First-principles data

formula, symmetry, system, functional, result, experiment
C₂Cl₂FNS, #19, +2.4% (001) biaxial strain, HSE06+D3, lattice constant a 6.123 angstrom; cell length b 8.639 angstrom; c-axis lattice parameter 11.38 angstrom; density 1.765 g cm⁻³; mean distance to the closest neighbouring atom 1.456 angstrom; distance from chlorine to the closest atom in its first coordination shell 1.742 angstrom, "C2Cl2FNS (P212121): a = 5.933, b = 8.387, c = 11.57 Å (193 K, diffraction, on the paper's own axes)"
Fe₄CoNi₃, #123, -, DFT-PBEsol, lattice constant a 2.473 angstrom; c-axis lattice parameter 14.09 angstrom; density 8.835 g cm⁻³; mean distance to the closest neighbouring atom 2.473 angstrom, -
MgZnHg₂Te₄, #121, +2% (001) biaxial strain, hybrid DFT (HSE06), lattice constant a 6.580 angstrom; c-axis lattice parameter 12.45 angstrom; density 6.168 g cm⁻³; mean distance to the closest neighbouring atom 2.743 angstrom; distance from zinc to the closest atom in its first coordination shell 2.685 angstrom; maximum first-shell bond length around zinc 2.685 angstrom, -
PbTi₂SnO₆, #38, -, hybrid DFT (HSE06), lattice constant a 3.798 angstrom; cell length b 7.568 angstrom; c-axis lattice parameter 9.457 angstrom; density 6.323 g cm⁻³; mean distance to the closest neighbouring atom 1.957 angstrom; distance from lead to the closest atom in its first coordination shell 2.539 angstrom, -